DFT results

MS2 run on Ge4Te3S, ultrathin sheet, isotropic in-plane strain of +0.8% finished: computed band gap = 1.0 eV
AM05 run on CuNiCo [C2] finished: net magnetic moment = 0.7 μB/atom
LDA run on Fe2CaOS2 [Pmmn] finished: computed band gap = 0.0 eV
SevenNet-l3i5 (machine-learned potential) run on Cr2FeKO8 [C2/m], (001) in-plane biaxial strain of +1% finished: energy relative to the unstrained cell = 0.758 meV/atom, mean in-plane stress, positive in tension = 0.748 GPa
r2SCAN+rVV10 run on W4S2Se3Te3 [P3m1] finished: formation energy = -0.5 eV/atom
r2SCAN+D3(BJ) run on Pt2SnSe6 [P-3m1], (0001) in-plane biaxial strain of +2% finished: density of states within about 0.2 eV of the Fermi level = 0.115 states/eV per atom, energy relative to the unstrained cell = 8.797 meV/atom, mean in-plane stress, positive in tension = 3.059 GPa
PBE run on TiSiO4 [C2221], at the lattice parameters of GeSiO4 (remark: doubtful) finished: hole mass (harmonic mean over directions) = 2.900 m_e
PBE run on SnZrS2Se2, ultrathin sheet, isotropic in-plane strain of -1.2% finished: density of states within about 0.2 eV of the Fermi level = 0.153 states/eV per atom, energy relative to the unstrained cell = 2.953 meV/atom, mean in-plane stress, positive in tension = -0.946 N/m
PBE+U run on V5Bi3O14 [Cm] finished: formation energy = -2.1 eV/atom
MACE-MPA-0 (machine-learned potential) run on InYO3 [P3m1] finished: volume = 13 Å³/atom; vs measured: InYO3 (P63cm): volume 13.86 Å³/atom (diffraction)
rigid-ion Morse (force field) run on Zn5MgO6 [P3m1], (0001) in-plane biaxial strain of +2% finished: energy relative to the unstrained cell = 4.466 meV/atom, mean in-plane stress, positive in tension = 2.813 GPa
rVV10 run on alpha-BeCl2 [Ibam] finished: volume = 21 Å³/atom; vs measured: volume 22.58 Å³/atom (diffraction)